| compound | space group | method | atomic volume [Å³/atom] | measured |
|---|---|---|---|---|
| InSb2S4Cl | C2/m | PET-OMAD-S+D3(BJ) (machine-learned potential) | 22.4 | volume = 24.32 Å³/atom (293 K, diffraction) |
| SnGe3 | Cm | MACE-MPA-0 (machine-learned potential) | 26.2 | - |
| TiNbSi<sub>4</sub> | F222 | DFT-PBE | 14.5 | - |
| lautite (CuAsS) | - | DFT-r2SCAN | 19.3 | volume = 19.35 Å³/atom (298 K, diffraction) |
| rhombohedral In<sub>2</sub>O<sub>3</sub> | - | PBEsol+D3(BJ) | 12.8 | volume = 12.61 Å³/atom (diffraction) |
| Li<sub>4</sub>Mg<sub>3</sub>Bi | Im-3m | PET-OMat-S (machine-learned potential) | 20.4 | - |
| Cr<sub>2</sub>Cl<sub>3</sub>Br<sub>3</sub> | R3 | rev-vdW-DF2 | 24.1 | - |
| ScFeRh | Imma | DFT-PBE | 15.5 | - |
| BiSb<sub>3</sub>Se<sub>4</sub>Te<sub>2</sub> | Pm | PET-OMAD-S+D3(BJ) (machine-learned potential) | 26.8 | - |
| BaCaMoWO<sub>8</sub> | I-4 | DFT-PBEsol | 14.6 | - |
| Li<sub>3</sub>Mg<sub>5</sub> | Im-3m | DFT-PBE | 21.0 | - |
| anatase-type SnO<sub>2</sub> | I4<sub>1</sub>/amd | DFT (LDA) | 13.3 | SnO2 (P42/mnm): volume = 11.97 Å³/atom (diffraction) |
| CrNbC<sub>2</sub> | P-6m2 | DFT-r2SCAN | 9.9 | - |
| Cu<sub>6</sub>TeS<sub>2</sub>Se<sub>3</sub> | P3m1 | MACE-MPA-0 (machine-learned potential) | 20.1 | - |
| GeSc<sub>2</sub>Se<sub>2</sub>Te<sub>2</sub> | Imm2 | DFT-PBEsol | 25.4 | - |
| AlTaO<sub>4</sub> | I4<sub>1</sub>md | SevenNet-l3i5 (machine-learned potential) | 10.6 | AlTaO4 (C2/m): volume = 11.73 Å³/atom (diffraction) |